Simulation summary

In experiments on unstrained YNi2Si2 (I4/mmm), the volume is 14.97 Å³/atom (diffraction). According to MACE-MPA-0 (machine-learned potential), tetragonal YNi₂Si₂ [I4/mmm, tetragonal] (+2.25% equibiaxial strain in (001)) has a volume of 15.6 Å3/atom.